{"compound": "CuBiS2", "space_group": "Pnma", "system": "at 4.5 GPa", "experiment": "CuBiS2 (Pnma) at ambient pressure: band gap 1.65 eV", "method": "HISS", "calculated E_g^dir [eV]": 1.873}
{"compound": "KTlS3", "space_group": "Cmc21, orthorhombic", "method": "PBEsol", "calculated E_g^dir [eV]": 0.810}
{"compound": "Ca2MgO3", "space_group": "P-3m1", "method": "PBE0", "calculated E_g^dir [eV]": 6.637}
{"compound": "rhombohedral tetraaluminium tricarbide", "system": "biaxial ε_∥ = -1%, (10-10) plane", "method": "r²SCAN", "calculated E_g^dir [eV]": 2.323}
{"compound": "AlB2P2As", "space_group": "I-4m2, tetragonal", "system": "biaxial ε_∥ = +2%, (001) plane", "method": "evGW0@r2SCAN", "calculated E_g^dir [eV]": 1.630}
{"compound": "Sr2CN2I2", "space_group": "C2/m, monoclinic", "method": "PBE0", "calculated E_g^dir [eV]": 5.906}
{"compound": "Cu3VS3Se", "space_group": "R3m, rhombohedral", "system": "under uniaxial strain of +0.75% in the [11-20] direction", "method": "B3LYP", "calculated E_g^dir [eV]": 2.603, "E_strained − E_unstrained [meV atom⁻¹]": 0.180, "axial stress under uniaxial loading (tensile positive) [GPa]": 0.347}
{"compound": "discandium trisulfide", "space_group": "R-3c, rhombohedral", "system": "(11-20) plane strained biaxially by +1.6%, remaining dimensions unchanged", "experiment": "unstrained Sc2S3 (Fddd): band gap 2.8 eV", "method": "r2SCAN+rVV10", "calculated E_g^dir [eV]": 2.071}
{"compound": "LaY2LuO6", "space_group": "P3m1", "method": "LDA", "calculated E_g^dir [eV]": 4.097}
{"compound": "Sc5GaN6", "space_group": "P2/m, monoclinic", "method": "HSE06", "calculated E_g^dir [eV]": 1.343, "hole effective mass (harmonic mean over directions) [m_e]": 0.406}
{"compound": "HfPt3S8", "space_group": "P-3m1", "method": "HISS+SOC", "calculated E_g^dir [eV]": 2.214}
{"compound": "CuAu-ordered copper indium disulfide", "system": "biaxial ε_∥ = -1%, (001) plane", "experiment": "unstrained CuInS2 (I-42d): band gap 1.5 eV (optical absorption and thermoreflectance)", "method": "r²SCAN", "calculated E_g^dir [eV]": 0.347}
{"compound": "Cs2SrPbCl6", "space_group": "Fm-3m, cubic", "system": "fixed Cs2SrCdCl6 cell", "method": "DD-RSH-CAM", "calculated E_g^dir [eV]": 6.499}
{"compound": "aluminium nitride", "space_group": "P42/mnm, tetragonal", "system": "6 GPa", "experiment": "AlN (F-43m): smallest direct gap 5.93 eV (film, spectroscopic ellipsometry)", "method": "DD-RSH-CAM", "calculated E_g^dir [eV]": 6.273}
{"compound": "InSiS3", "space_group": "P-31m, trigonal", "system": "biaxial ε_∥ = +1%, (0001) plane", "method": "HSE06+D3", "calculated E_g^dir [eV]": 2.930, "E_strained − E_unstrained [meV atom⁻¹]": 2.093, "mean in-plane stress (negative in compression) [GPa]": 1.563}
{"compound": "CdZn4Te5", "space_group": "P3m1, trigonal", "system": "biaxial ε_∥ = -1%, (0001) plane", "method": "SG4", "calculated E_g^dir [eV]": 0.811}